Au2BiAsO8 [C2], +1% [100] uniaxial strain by GGA-PBE => volume 17 Å³/atom
HfZr2VO8 [Pmm2] by MACE-MPA-0 (machine-learned potential) => lowest optical phonon at the zone centre (negative if imaginary) -202.7 cm⁻¹
NbWSi4 [Amm2], +2.4% isotropic strain within the (010) plane by GGA-PBEsol => density of states within about 0.2 eV of the Fermi level 0.590 states/eV per atom, mean in-plane stress, positive in tension 6.029 GPa
beta-BiFeO3 [Pnma] by revPBE => formation energy -1.1 eV/atom
willemite-II Si3N4 by PBE0 => theoretical band gap 6.3 eV [observed: Si3N4 (amorphous): band gap = 5.0 eV (approximate value)]
Cu3Al5 [Pm], -3.6% biaxial strain in the (001) plane, other dimensions held by GGA-PBE => density of states within about 0.2 eV of the Fermi level 0.281 states/eV per atom, energy relative to the unstrained cell 31.59 meV/atom, mean in-plane stress, positive in tension -10.66 GPa
TlScS2 [P63/mmc] by GGA-PBEsol => lattice constant a 3.728 Å, lattice constant c 14.73 Å, density 5.869 g/cm³, mean distance to the nearest neighbour 2.714 Å, shortest distance from Sc to its first shell of neighbours 2.576 Å, longest distance from Sc to its first shell of neighbours 2.576 Å [observed: a = 3.761, c = 14.942 Å (powder)]
HfTi4Se10 [P-3m1], +1.6% biaxial strain in the (0001) plane by GGA-PBE => theoretical band gap 0.0 eV